First-principles data

NbMo3Al4 intermetallic (Pm)
functional: hybrid DFT (HSE06)
formation energy per atom: -0.20 eV per atom

ordered Sc0.5Al0.5N (C2/m)
functional: DFT (LDA)
remark: doubtful: it includes the strain energy of another functional's geometry
formation energy per atom: -1.85 eV per atom

CsNaOsO4 (I-4)
functional: DFT (r2SCAN)
formation energy per atom: -1.46 eV per atom

zirconium titanium tantalum germanide (ZrTi2TaGe2) (P4mm)
functional: PET-OMat-S (machine-learned potential)
formation energy per atom: -0.59 eV per atom

Al2InBNP3 (Cm)
functional: hybrid DFT (HSE06)
formation energy per atom: -0.38 eV per atom

cesium vanadium nitride (CsVN2) (Fd-3m)
functional: optB88-vdW
formation energy per atom: -1.27 eV per atom

tantalum hafnium molybdenum phosphide (TaHfMoP3) (R3)
functional: DFT (LDA)
remark: doubtful: it includes the strain energy of another functional's geometry
formation energy per atom: -1.01 eV per atom

zinc zirconium nitride (ZnZrN2) (I-42d)
functional: WC
remark: doubtful: it includes the strain energy of another functional's geometry
formation energy per atom: -0.92 eV per atom

lead cadmium selenide (PbCdSe2) (P4/nmm)
functional: DFT (r2SCAN)
formation energy per atom: -0.64 eV per atom

NbPt3 intermetallic (P63/mmc)
functional: rSCAN
remark: doubtful: it includes the strain energy of another functional's geometry
formation energy per atom: -0.67 eV per atom

MgAgPdAu intermetallic (Pmmm)
functional: DFT (r2SCAN)
formation energy per atom: -0.45 eV per atom

MgYZn2Ga (I-4m2)
functional: DFT-PBEsol
formation energy per atom: -0.36 eV per atom

Zr2Pt2GeSn (R3m)
functional: SevenNet-0 (machine-learned potential)
formation energy per atom: -0.96 eV per atom

LaAu2GeSi (I4mm)
functional: vdW-DF3-opt2
formation energy per atom: -0.65 eV per atom

V2CGe (P63/mmc)
functional: SCAN
remark: doubtful: it includes the strain energy of another functional's geometry
formation energy per atom: -0.55 eV per atom

Pd5Sn intermetallic (R32)
functional: RPA@r2SCAN
formation energy per atom: -0.40 eV per atom

palladium platinum boride (Pd7PtB4) (Cm)
functional: DFT (LDA)
remark: doubtful: it includes the strain energy of another functional's geometry
formation energy per atom: -0.27 eV per atom

Ba2SrPbTe3S (Pm)
functional: vdW-DF-cx
formation energy per atom: -1.64 eV per atom

La2RuZn3 intermetallic (R-3m)
functional: hybrid DFT (HSE06)
remark: doubtful: it includes the strain energy of another functional's geometry
formation energy per atom: -0.28 eV per atom

ScLiZnAl intermetallic (F-43m)
functional: hybrid DFT (HSE06)
formation energy per atom: -0.30 eV per atom

ordered Pb2CdSe2.5Te0.5 (P-3m1)
functional: DFT-PBEsol
formation energy per atom: -0.48 eV per atom

L12 YPd3 (Pm-3m)
functional: PET-OMAD-S (machine-learned potential)
formation energy per atom: -0.87 eV per atom
expt.: formation enthalpy -316 kJ/mol, or -0.819 eV per atom (give or take 0.067, by direct synthesis calorimetry)

Hf5ZrO3 (P31m)
functional: DFT (r2SCAN)
formation energy per atom: -1.87 eV per atom

V3Nb3Pt2 intermetallic (R32)
functional: BLYP
remark: doubtful: it includes the strain energy of another functional's geometry
formation energy per atom: -0.36 eV per atom

MgCd2ZnS4 (R3m)
functional: GAM
formation energy per atom: -0.69 eV per atom

ordered Mg0.25Cd0.5Hg0.25Se0.25Te0.75 (Cm)
functional: DFT-PBEsol
formation energy per atom: -0.46 eV per atom

ordered In0.75Al0.25P0.75As0.25 (Cm)
functional: DFT (r2SCAN)
formation energy per atom: -0.45 eV per atom

Tl2SCl4IBr (I4mm)
functional: MACE-MPA-0 (machine-learned potential)
formation energy per atom: -0.58 eV per atom

MgHfIrGa intermetallic (F-43m)
functional: PBEsol+D3(BJ)-ATM
formation energy per atom: -0.59 eV per atom

In2Se2BrI (Cm)
functional: PET-OMat-S+D3(BJ) (machine-learned potential)
formation energy per atom: -0.70 eV per atom

MnNi7 intermetallic (Fm-3m)
functional: DFT (r2SCAN)
formation energy per atom: -0.09 eV per atom

ordered Mg0.5Cd0.5SiP2 (I-4)
functional: PBEsol+D3(BJ)
formation energy per atom: -0.28 eV per atom